Compound & Space group & System & experiment & Theory & Remark & Result \\
\hline
MgZnTe2 & P-4m2 & +0.5% equibiaxial strain in (100) & - & DD-RSH-CAM & - & theoretical band gap 2.71 eV \\
EuIrCuZn & R3m & - & - & r2SCAN meta-GGA & - & density of states within about 0.2 eV of the Fermi level 1.479 states/eV per atom; mean Fermi velocity 1.451 10⁵ m/s; spin polarisation near the Fermi level 74.48 %; shear modulus (Hill average) 32.15 GPa; Young's modulus (Hill average) 83.90 GPa; elastic constant C11 165.9 GPa \\
Sn4SiGe3 & P3m1 & - & - & DFT-LDA & doubtful: it includes the strain energy of another functional's geometry & formation energy 0.06 eV per atom \\
ruthenium monoaluminide & Cmme & - & RuAl (Pm-3m): volume = 13.39 Å³/atom (diffraction) & HSE06 hybrid DFT & - & volume 13.6 Å³ per atom \\